We ran revPBE+D3 on trinickel tellurate [R3] (remark: D3 may have made this false) and found that its energy of formation is -0.74 eV per atom. Experiment gives Ni3TeO6 (R3) a formation enthalpy of -1265 kJ/mol (powder, 298 K, transpiration vapour pressure).
When delafossite copper(I) gallium oxide is calculated with PBEsol (remark: the highest of several in any direction), the LO phonon at Γ is 736 cm⁻¹.
We ran B3LYP on Ruddlesden-Popper distrontium titanate and found that its lattice constant a is 3.914 Å and its lattice constant c is 12.663 Å. When Sr2TiO4 (I4/mmm) is measured, a = 3.886, c = 12.597 Å (K2NiF4 type).
We ran PBE on fluorite uranous oxide and found that its net moment is 0.67 μB per atom.
When KZn4(BO3)3 [P2/c] (on the r2SCAN structure) is calculated with HLE17, the calculated band gap is 4.39 eV.
When α-niobium(IV) oxide is calculated with revPBE+D3, the energy of formation is -2.40 eV per atom. In the lab, it shows a formation enthalpy of -799 kJ/mol (298 K).
We ran r²SCAN0 on cubic Laves phase ytterbium dialuminide and found that its energy of formation is -0.41 eV per atom.
When MgZn2-type HfAl2 is calculated with r2SCAN, the lattice constant a is 5.232 Å and the lattice constant c is 8.645 Å. In experiments on it, a = 5.25, c = 8.68 Å.
When intermetallic PtHg [P4/mmm] is calculated with revPBE+D3, the volume is 17.1 Å³ per atom. Experimentally, it has a volume of 16.88 Å³/atom (diffraction).
We ran r²SCAN0 on NaSc(SeO3)2 [Pnma] (based on the r2SCAN crystal structure) and found that its calculated least direct gap is 6.45 eV. Experimentally, NaSc(SeO3)2 (Pnma) has an optical gap of 5.5 eV (298 K, UV-vis diffuse reflectance).
We ran MACE-MPA-0 (a learned potential that was trained on PBE), at its own relaxed structure and not DFT's on β-selenium(IV) chloride and found that its volume is 33.6 Å³ per atom. Experimentally, it has a volume of 27.18 Å³/atom (diffraction).
When lithium trivanadate [P21/m] is calculated with r²SCANh, the calculated band gap is 2.73 eV.
We ran HSE06 on cubic mercury(II) telluride [F-43m] and found that its energy of formation is -0.28 eV per atom. Experimentally, it has a formation enthalpy of -32.2 kJ/mol, or -0.167 eV/atom (cubic, 298 K).
We ran evGW0 on ScSI [Pmmn] (after r2SCAN+rVV10 structural relaxation) and found that its calculated least direct gap is 3.83 eV.
When hexagonal Laves phase GdRu2 is calculated with r²SCAN+D4, the net moment is 2.09 μB per atom. In the lab, it shows a saturation moment per atom of 2.12 μB (C14).
We ran BEEF-vdW on intermetallic HfAu3 [Pmmn] and found that its volume is 18.8 Å³ per atom.
When Bi2I4O13 [P212121] is calculated with r²SCAN0, the calculated least direct gap is 5.72 eV.
When hcp holmium is calculated with PBE, the elastic constant C33 is 86.5 GPa, the elastic constant C44 is 27.3 GPa and the elastic constant C66 is 28.0 GPa. When it is measured, the C33 is 77.6 GPa (hcp, single crystal, 300 K) and the C44 is 26.1 GPa (hcp, 300 K).
We ran r2SCAN on LaPdBi [F-43m] and found that its lattice constant a is 6.924 Å. In experiments on LaPdBi (F-43m), a = 6.82 Å.
When Ca(OH)2 [P-3m1] is calculated with vdW-DF-cx, the isotropic shear modulus is 22.8 GPa, the isotropic Young's modulus is 56.9 GPa, the isotropic Poisson's ratio is 0.247, the elastic constant C11 is 106 GPa, the elastic constant C12 is 33.0 GPa and the elastic constant C13 is 12.1 GPa. Experimentally, it has a shear modulus of 20.9 GPa (single crystal, Brillouin scattering), a Young's modulus of 38 GPa, a Poisson's ratio of 0.23 (single crystal, Brillouin scattering), a C11 of 99.28 GPa (portlandite), a C12 of 32.1 GPa (single crystal, Brillouin scattering) and a C13 of 8.4 GPa (portlandite, single crystal, Brillouin spectroscopy).
When hexagonal lanthanum tribromide is calculated with vdW-DF3-opt2, the volume is 30.5 Å³ per atom. As measured, it has a volume of 30.98 Å³/atom (diffraction).
When Li2SO4·H2O [P21] is calculated with rVV10, the energy of formation is -1.70 eV per atom. When it is measured, the formation enthalpy is -1730 kJ/mol for Li2SO4(H2O) (monoclinic, 298 K).
When beryllium orthosilicate [R-3] is calculated with BEEF-vdW, the calculated band gap is 6.00 eV. When it is measured, the band gap is 8.5 eV (single crystal, 300 K, estimate from VUV reflection and luminescence excitation spectra).
When tetragonal zinc(II) fluoride is calculated with r2SCAN, the volume is 11.5 Å³ per atom. When it is measured, the volume is 11.56 Å³/atom (diffraction).